DFT results

| formula | space group | system | functional | volume [Å³/atom] | measured |
|---|---|---|---|---|---|
| HoAgS2 | I4_1/amd, #141 | - | DFT-PBEsol | 20.5 | HoAgS2 (P21): volume = 21.78 Å³/atom (diffraction) |
| Ga2Al2P3As | Cm, #8 | [001] axis strained uniaxially by +1.5% | GFN1-xTB (tight binding) | 22.2 | - |